Formula & Space group & Case & Method & Remark & Result & observed \\
\hline
Sn3Si3N8 & P-6 & C substituting for N (next to 3 Si), 1 in 16 & r2SCAN & - & net magnetic moment of the simulation cell (spin only) 0.999 μ_B; maximum local spin moment 0.404 μ_B & - \\
InTe & I4/mcm, no. 140 & (1 0 1) surface plane, 8.1 Å film & LDA & - & conduction band minimum below the vacuum level 4.31 eV & - \\
ordered In0.125Ga0.875Se0.875S0.125 & P3m1, no. 156 & neutral selenium monovacancy (site 4 of 7), 48-atom cell, from the pure elements & PBEsol+D3(BJ) & doubtful: it includes the strain energy of another functional's geometry & formation energy 3.14 eV & - \\
ordered CdAs0.5P1.5 & C2, no. 5 & neutral hydrogen interstitial, 24-atom cell, from the pure elements & PBE & doubtful: it includes the strain energy of another functional's geometry & formation energy 1.30 eV & - \\
Cd3HgZn2S6 & Cm, no. 8 & substitutional indium on the cadmium site (site 2 of 3), 1 in 9 & PBE & - & substitution energy E_sub 0.73 eV & - \\
ZnO & - & (10-10) surface plane, 5.6 Å film & PW91 & - & ionization potential 5.98 eV & ionisation energy = 7.82 eV ((10-10) face) \\
α-Ga2O3 & R-3c & neutral Li interstitial, 40-atom cell & LDA & - & maximum host-atom displacement 0.275 Å & - \\
ordered Si0.5Ge0.5 & Iba2, no. 45 & - & MS2 & - & N(E) within ~0.4 eV of E_F 0.075 states/eV per atom & - \\
ordered Al0.5In0.5P0.5As0.25Sb0.25 & Pmm2, no. 25 & - & HSE03 & - & theoretical band-gap energy 1.27 eV & - \\
Ta3W3N4 & P4mm, no. 99 & - & PBEsol & - & N(E) within ~0.4 eV of E_F 0.302 states/eV per atom & - \\
HfO2 & Pbca, no. 61 & (0 0 1) surface plane, 15.3 Å film & PBE & - & ⟨d_NN⟩ 2.058 Å; film thickness (nucleus to nucleus) 14.42 Å; minimum distance between any two atoms 1.957 Å & - \\
Ti5VO10 & Amm2, no. 38 & - & PBEsol & - & ΔH_f -2.93 eV atom⁻¹ & - \\